Computed values

DFT-LDA predicts that simple cubic antimony has a V/N of 28 Å³/atom. In experiments on Sb (Pm-3m), the volume is 31.55 Å³/atom (diffraction).
GGA-PBEsol predicts that CuAl$_3$ [I4/mmm, no. 139] has a V/N of 15 Å³/atom.
PBE+D3(BJ) gives WMoS$_3$Se [P3m1, no. 156] ((0001) in-plane biaxial strain of -3%) a V/N of 17 Å³/atom.
AM05 predicts that ScTaO4 [I-4m2] (+3% uniaxial strain along [100]) has a V/N of 13 Å³/atom.